First-principles data

When tetragonal VPdAu (I4mm) is calculated with r2SCAN, the theoretical band gap with spin-orbit coupling is 0.00 eV.
We ran r2SCAN on trigonal BaSr2Ca4 (P3m1) and found that its volume is 50.1 Å³ per atom.
When triclinic C15H19IN2O4S2 (P1) is calculated with r²SCAN+rVV10, the volume is 10.3 Å³ per atom. Experimentally, it has a volume of 10.76 Å³/atom (193 K, diffraction).
We ran r2SCAN on Ir2ZnSn2 (Immm) and found that its interband ε2 (3 eV) is 9.0 and its interband ε2 (5 eV) is 16.
We ran HSE06 on rhombohedral PaNI (R-3m) and found that its sizes of the largest moments within atomic spheres (Pa) is 0.52 μB.
When monoclinic Ca2Zn2Sb3 (C2/m) is calculated with r²SCAN+rVV10, the hole mass (along b) is 0.13 m_e, the hole mass (at 17° from the normal to the ab plane) is 0.62 m_e and the hole mass (at 17° from a) is 1.5 m_e.
When rhombohedral Zn2TiWO6 (R3) is calculated with r²SCAN+U, the largest spin moment within a sphere is 0.92 μB.
We ran r2SCAN on monoclinic W2CoPt8 (C2/m) and found that its plasma frequency is 3.36 eV, its rms Fermi velocity is 2.98 ×10⁵ m/s, its resistivity times mean free path is 14.2 ×10⁻¹⁶ Ω m², its lowest plasma frequency is 2.84 eV, its highest plasma frequency is 3.81 eV and its resistivity times mean free path along best axis is 11.3 ×10⁻¹⁶ Ω m².
We ran r2SCAN on Y6RuSn2 (P-62m) and found that its plasma frequency is 1.58 eV, its rms Fermi velocity is 2.44 ×10⁵ m/s, its resistivity times mean free path is 54.7 ×10⁻¹⁶ Ω m², its lowest plasma frequency is 1.31 eV, its highest plasma frequency is 2.00 eV and its resistivity times mean free path along best axis is 35.3 ×10⁻¹⁶ Ω m².
We ran r2SCAN on monoclinic FeU2Se5 (C2/c) and found that its distance to the next valence band of its spin is 0.22 eV.
When Ir3Si (I4/mcm) is calculated with r2SCAN, the states at Fermi level with spin-orbit coupling is 0.58 per eV per atom and the cohesive energy with spin-orbit coupling is 6.33 eV/atom.
We ran r2SCAN on YZn2 (Imma) and found that its states at the Fermi level is 0.52 per eV per atom.